{"compound": "cesium cobalt selenide (Cs₂CoSe₂)", "space_group": "#72", "system": "+0.8% (100) biaxial strain", "method": "PBEsol", "remark": "not the ground state", "volume [A^3/atom]": 33.7}
{"compound": "iron fluoride (FeF₂)", "space_group": "#136", "method": "r²SCAN", "volume [A^3/atom]": 12.0, "experimental value": "volume = 12.16 Å³/atom (diffraction)"}
{"compound": "GaB₄P₅", "space_group": "#8", "method": "PBEsol", "average electron effective mass [m_e]": 0.30}
{"compound": "HfSiC2", "space_group": "P63mc", "system": "at 7.5 GPa", "method": "PBEsol", "lattice parameter a [Å]": 3.301, "lattice constant c [Å]": 10.57, "calculated density [g cm⁻³]": 7.676, "average nearest-neighbour interatomic distance [Å]": 1.921, "shortest Si–X distance (X in the first shell) [Å]": 1.832, "maximum first-shell Si–neighbour separation r_max [Å]": 1.970}
{"compound": "lithium copper indium selenide (LiCuIn₂Se₄)", "space_group": "#82", "system": "-2.4% (001) biaxial strain", "method": "PET-OMAD-S (machine-learned potential)", "lowest optical phonon frequency at Γ (imaginary shown as negative) [cm-1]": 53.28}
{"compound": "copper cobalt vanadium fluoride (Cu₂CoVF₇)", "space_group": "#74", "method": "PBE+U", "magnetization M [Bohr magnetons per atom]": 0.09}
{"compound": "TiSi₂O₆", "space_group": "#5", "system": "uniaxially strained by -2% along [010]", "method": "rigid-ion Morse (force field)", "volume [A^3/atom]": 14.1}
{"compound": "intermetallic TiTaNbCo₉", "space_group": "#99", "method": "MACE-MPA-0 (machine-learned potential)", "volume [A^3/atom]": 12.0}